Computed values

[PBEsol] InAlO3 in R3m, no. 160: a-axis lattice constant = 3.242 Å, c-axis length = 17.93 Å, calculated density = 5.791 g/cc, mean nearest-neighbor separation = 1.938 Å, d_min(O–first shell) = 1.872 Å, maximum first-shell O–neighbour separation r_max = 1.898 Å
[PBEsol] Ti2AlN MAX phase, biaxial ε∥ = -3%, (0001) plane: a-axis lattice constant = 2.876 Å, c-axis length = 13.78 Å, calculated density = 4.602 g/cc, mean nearest-neighbor separation = 2.230 Å, d_min(N–first shell) = 2.037 Å, maximum first-shell N–neighbour separation r_max = 2.037 Å [measured: unstrained Ti2AlN (MAX phase, P63/mmc): a = 2.98, c = 13.61 Å; unstrained Ti2AlN (P63/mmc): density = 4.31 g/cm³ (ceramic)]
[PBEsol] yttrium nickel borocarbide (YNi2B2C) in I4/mmm, no. 139, biaxial ε∥ = -2%, (001) plane: a-axis lattice constant = 3.432 Å, c-axis length = 10.53 Å, calculated density = 6.425 g/cc, mean nearest-neighbor separation = 1.838 Å, d_min(C–first shell) = 1.493 Å, maximum first-shell C–neighbour separation r_max = 1.493 Å [measured: unstrained YNi2B2C (I4/mmm): a = 3.526 Å (diffraction)]
[r²SCAN] InGaAsSb in P4mm, no. 99: a-axis lattice constant = 3.861 Å, c-axis length = 6.978 Å, calculated density = 6.086 g/cc, mean nearest-neighbor separation = 2.660 Å
[PBEsol] rhombohedral potassium metaniobate, biaxial ε∥ = -0.75%, (0001) plane: a-axis lattice constant = 5.614 Å, c-axis length = 6.979 Å, calculated density = 4.707 g/cc, mean nearest-neighbor separation = 2.074 Å, d_min(O–first shell) = 1.903 Å, maximum first-shell O–neighbour separation r_max = 2.096 Å [measured: unstrained KNbO3 (Amm2): density = 4.64 g/cm³ (298 K)]
[PBEsol] BaMg2Sb2 in P-3m1, at 3 GPa: a-axis lattice constant = 4.664 Å, c-axis length = 7.863 Å, calculated density = 4.814 g/cc, mean nearest-neighbor separation = 2.946 Å, d_min(Ba–first shell) = 3.392 Å, maximum first-shell Ba–neighbour separation r_max = 3.392 Å [measured: BaMg2Sb2 (Al2CaSi2 type, P-3m1) at ambient pressure: density = 4.47 g/cm³ (X-ray density); BaMg2Sb2 (P-3m1) at ambient pressure: a = 4.77, c = 8.1 Å (diffraction)]
[r²SCAN] antifluorite dimagnesium silicide: a-axis lattice constant = 6.328 Å, calculated density = 2.011 g/cc, mean nearest-neighbor separation = 2.740 Å, d_min(Si–first shell) = 2.740 Å, maximum first-shell Si–neighbour separation r_max = 2.740 Å [measured: a = 6.338 Å (cubic), density = 2 g/cm³ (293 K, approximate value)]
[r²SCAN] Cr3Si-type Nb3Sb: a-axis lattice constant = 5.281 Å, calculated density = 9.033 g/cc, mean nearest-neighbor separation = 2.718 Å [measured: a = 5.262 Å (A15), density = 9.126 g/cm³ (β-W)]
[PBEsol] sodium iodide (NaI) in Fm-3m, no. 225: a-axis lattice constant = 6.408 Å, calculated density = 3.783 g/cc, mean nearest-neighbor separation = 3.204 Å, mean Na–neighbor distance (6 nearest neighbors) = 3.204 Å [measured: a = 6.475 Å (rock salt), density = 3.67 g/cm³]
[PBEsol] rock-salt LaS in Fm-3m: a-axis lattice constant = 5.803 Å, calculated density = 5.810 g/cc, mean nearest-neighbor separation = 2.902 Å, mean La–neighbor distance (6 nearest neighbors) = 2.902 Å [measured: a = 5.854 Å (cubic), density = 5660 kg/m³, or 5.66 g/cm³]
[PBEsol] CsCl-type YZn: a-axis lattice constant = 3.522 Å, calculated density = 5.866 g/cc, mean nearest-neighbor separation = 3.050 Å [measured: a = 3.577 Å]
[PBEsol] L12 TiZn3 in Pm-3m: a-axis lattice constant = 3.856 Å, calculated density = 7.064 g/cc, mean nearest-neighbor separation = 2.727 Å [measured: a = 3.94 Å (cubic)]
[PBEsol] marcasite-type iron diselenide in Pnnm, no. 58: a-axis lattice constant = 4.726 Å, lattice constant b = 5.695 Å, c-axis length = 3.549 Å, calculated density = 7.432 g/cc, mean nearest-neighbor separation = 2.330 Å [measured: a = 4.783, b = 5.777, c = 3.579 Å (50 K, diffraction, on the paper's own axes), density = 7.134 g/cm³ (300 K)]
[PBEsol] hcp elemental lithium: a-axis lattice constant = 3.053 Å, c-axis length = 4.973 Å, calculated density = 0.574 g/cc, mean nearest-neighbor separation = 3.048 Å, mean Li–neighbor distance (12 nearest neighbors) = 3.051 Å [measured: a = 3.103 Å (hcp, 78 K, X-ray diffraction), density = 0.544 g/cm³ (hcp, 78 K, X-ray diffraction)]
[r²SCAN] β-sodium azide, biaxial ε∥ = -1.6%, (0001) plane: a-axis lattice constant = 3.530 Å, c-axis length = 15.37 Å, calculated density = 1.952 g/cc, mean nearest-neighbor separation = 1.500 Å, d_min(Na–first shell) = 2.463 Å, maximum first-shell Na–neighbour separation r_max = 2.463 Å [measured: unstrained NaN3 (NaHF2 type, R-3m): a = 3.63, c = 15.2 Å (hexagonal axes); unstrained NaN3 (hexagonal, R-3m): density = 1.846 g/cm³ (293 K)]
[r²SCAN] Ge3Si in P-4m2, no. 115, +4.5% [001] uniaxial strain: a-axis lattice constant = 3.925 Å, c-axis length = 5.857 Å, calculated density = 4.527 g/cc, mean nearest-neighbor separation = 2.439 Å, d_min(Si–first shell) = 2.429 Å, maximum first-shell Si–neighbour separation r_max = 2.429 Å
[r²SCAN] alpha-elemental tin: a-axis lattice constant = 6.566 Å, calculated density = 5.570 g/cc, mean nearest-neighbor separation = 2.843 Å, d_min(Sn–first shell) = 2.843 Å, maximum first-shell Sn–neighbour separation r_max = 2.843 Å [measured: a = 6.489 Å (α (gray tin, diamond cubic), 298 K), density = 5.75 g/cm³ (gray tin)]
[r²SCAN] hexagonal lithium iodide: a-axis lattice constant = 4.528 Å, c-axis length = 7.369 Å, calculated density = 3.397 g/cc, mean nearest-neighbor separation = 2.769 Å, d_min(I–first shell) = 2.769 Å, maximum first-shell I–neighbour separation r_max = 2.773 Å [measured: LiI (Fm-3m): density = 4.06 g/cm³ (298 K); LiI (P63mc): a = 4.514, c = 7.311 Å (film, X-ray diffraction)]
[PBEsol] CrB-type niobium monoboride in Cmcm, no. 63, +0.5% [010] uniaxial strain: a-axis lattice constant = 3.273 Å, lattice constant b = 8.734 Å, c-axis length = 3.150 Å, calculated density = 7.650 g/cc, mean nearest-neighbor separation = 2.135 Å, d_min(B–first shell) = 1.875 Å [measured: NbB (Cmcm): a = 3.297, b = 8.722, c = 3.165 Å (on the paper's own axes); unstrained NbB (Cmcm): density = 7.561 g/cm³ (X-ray density)]
[PBEsol] wurtzite indium mononitride in P63mc, no. 186, at 10 GPa: a-axis lattice constant = 3.460 Å, c-axis length = 5.576 Å, calculated density = 7.402 g/cc, mean nearest-neighbor separation = 2.107 Å, d_min(In–first shell) = 2.107 Å, maximum first-shell In–neighbour separation r_max = 2.116 Å [measured: InN (P63mc) at ambient pressure: density = 6.81 g/cm³ (298 K); InN (wurtzite, P63mc) at ambient pressure: a = 3.545, c = 5.703 Å (298 K)]
[PBEsol] CaCd2P2 in P-3m1, no. 164, biaxial ε∥ = +1.2%, (0001) plane: a-axis lattice constant = 4.303 Å, c-axis length = 6.873 Å, calculated density = 4.925 g/cc, mean nearest-neighbor separation = 2.693 Å, d_min(P–first shell) = 2.622 Å, maximum first-shell P–neighbour separation r_max = 2.976 Å [measured: unstrained CaCd2P2 (CaAl2Si2 type, P-3m1): density = 4.87 g/cm³ (X-ray density, X-ray diffraction); unstrained CaCd2P2 (P-3m1): a = 4.277, c = 7.031 Å (diffraction)]
[PBEsol] griceite (lithium fluoride), at 12 GPa: a-axis lattice constant = 3.835 Å, calculated density = 3.055 g/cc, mean nearest-neighbor separation = 1.917 Å, d_min(Li–first shell) = 1.917 Å, maximum first-shell Li–neighbour separation r_max = 1.917 Å, relative change in volume ΔV/V0 = -11.78 % [measured: LiF (Fm-3m) at ambient pressure: a = 4.03 Å (298 K, x-ray diffraction); LiF (cubic, Fm-3m) at ambient pressure: density = 2.64 g/cm³ (298 K)]
[PBEsol] TiMoGe2 in P4mm, no. 99: a-axis lattice constant = 3.363 Å, c-axis length = 5.375 Å, calculated density = 7.895 g/cc, mean nearest-neighbor separation = 2.659 Å
[PBEsol] CaCu5-type YCu5: a-axis lattice constant = 4.965 Å, c-axis length = 4.013 Å, calculated density = 7.883 g/cc, mean nearest-neighbor separation = 2.533 Å [measured: a = 5.005, c = 4.097 Å (diffraction)]
[PBEsol] alpha-CsCl in Pm-3m, at 3 GPa: a-axis lattice constant = 3.914 Å, calculated density = 4.662 g/cc, mean nearest-neighbor separation = 3.390 Å, d_min(Cl–first shell) = 3.390 Å, maximum first-shell Cl–neighbour separation r_max = 3.390 Å, relative change in volume ΔV/V0 = -11.12 % [measured: CsCl (CsCl structure, Pm-3m) at ambient pressure: density = 3.988 g/cm³ (298 K, X-ray density, X-ray diffraction); CsCl (CsCl type, Pm-3m) at ambient pressure: a = 4.121 Å (298 K, X-ray diffraction)]
[PBEsol] Ti2CuAl in P4/mmm, no. 123: a-axis lattice constant = 2.801 Å, c-axis length = 7.509 Å, calculated density = 5.251 g/cc, mean nearest-neighbor separation = 2.695 Å
[PBEsol] NiCuAl in I4mm: a-axis lattice constant = 2.918 Å, c-axis length = 8.242 Å, calculated density = 7.061 g/cc, mean nearest-neighbor separation = 2.454 Å
[PBEsol] Ba2CuO2Cl in R-3m, no. 166, +0.5% [0001] uniaxial strain: a-axis lattice constant = 4.226 Å, c-axis length = 28.26 Å, calculated density = 4.623 g/cc, mean nearest-neighbor separation = 2.292 Å, d_min(Cl–first shell) = 3.294 Å, maximum first-shell Cl–neighbour separation r_max = 3.294 Å [measured: unstrained Ba2CuO2Cl (R-3m): a = 4.264, c = 28.57 Å (X-ray diffraction)]
[PBEsol] hcp scandium in P63/mmc, no. 194, -4.5% [0001] uniaxial strain: a-axis lattice constant = 3.308 Å, c-axis length = 4.853 Å, calculated density = 3.246 g/cc, mean nearest-neighbor separation = 3.088 Å, d_min(Sc–first shell) = 3.088 Å, maximum first-shell Sc–neighbour separation r_max = 3.308 Å [measured: unstrained Sc (hexagonal, P63/mmc): a = 3.31, c = 5.28 Å; unstrained Sc (α, P63/mmc): density = 3 g/cm³ (300 K)]
[PBEsol] SrRh2 in Fd-3m, no. 227: a-axis lattice constant = 7.623 Å, calculated density = 8.801 g/cc, mean nearest-neighbor separation = 2.850 Å [measured: a = 7.707 Å (cubic Laves phase C15 (MgCu2 type), 300 K, powder XRD), density = 8.605 g/cm³ (Cu2Mg type (C15))]
[PBEsol] MgBe2N2 in P-3m1, no. 164: a-axis lattice constant = 2.949 Å, c-axis length = 5.081 Å, calculated density = 3.052 g/cc, mean nearest-neighbor separation = 1.857 Å, d_min(Be–first shell) = 1.769 Å, maximum first-shell Be–neighbour separation r_max = 1.791 Å [measured: a = 2.955, c = 5.088 Å (diffraction)]
[PBEsol] boron nitride (BN) in F-43m, no. 216: a-axis lattice constant = 3.604 Å, calculated density = 3.520 g/cc, mean nearest-neighbor separation = 1.561 Å, d_min(B–first shell) = 1.561 Å, maximum first-shell B–neighbour separation r_max = 1.561 Å [measured: a = 3.615 Å (zinc blende, high-pressure form), density = 3.49 g/cm³ (cubic, polycrystal, compact pressed at 2440 C, no residual graphitic BN, water immersion)]